{"compound": "gamma-nickel", "method": "BLYP", "net magnetic moment [μB per atom]": 0.6, "lab value": "saturation moment per atom 0.604 μB (fcc, 0 K)"}
{"compound": "NaSi2N3", "space_group": "Cmc21, no. 36", "method": "PBEsol", "lattice constant a [Å]": 9.487, "lattice constant b [Å]": 5.498, "lattice constant c [Å]": 4.878, "density [g/cm³]": 3.163, "mean distance to the nearest neighbour [Å]": 1.830, "shortest distance from Na to its first shell of neighbours [Å]": 2.401, "lab value": "a = 9.468, b = 5.502, c = 4.878 Å (293 K, powder X-ray diffraction, on the paper's own axes)"}